MACE-MPA-0 (machine-learned potential) run on BaZrAl8 (C2/m, No. 12), ε_[010] = +1.2%, uniaxial finished: elastic strain energy = 0.520 meV/atom, applied uniaxial stress (σ > 0 for tension) = 0.646 GPa
HSE06@PBE run on MoSeTe, nanosheet, isotropic in-plane strain of +1.2% (remark: doubtful) finished: CBM depth below vacuum = 3.8 eV
r2SCAN+rVV10 run on ordered AgTa0.5Nb0.5O3 (C2, No. 5), in the unit cell of Na2TaNbO6 finished: calculated min. direct gap = 2.401 eV
CHGNet 0.3.0+D3(BJ) (machine-learned potential) run on NaFeO2 (C2/m, No. 12), -1% isotropic strain within the (001) plane (remark: doubtful) finished: cell volume per atom = 10 Å³ per atom; vs expt.: unstrained NaFeO2 (Pna21): volume = 13.60 Å³/atom (diffraction)